DFT results

Ca3PbF8 [Cmmm, orthorhombic], +3% (001) biaxial strain by DFT (PBEsol) -> E_strain 10.03 meV atom⁻¹, mean in-plane stress σ_∥ (positive = tensile) 3.585 GPa
B20 RuGe [P213, cubic], +1% (111) biaxial strain by GW (G0W0 from PBE) (remark: doubtful: the step to a band edge, which was taken from another method's bands, may not hold here) -> calculated E_g^dir 0.338 eV [measured: unstrained RuGe (B20 cubic, P213): band gap = 0.15 eV (ceramic, electrical resistivity)]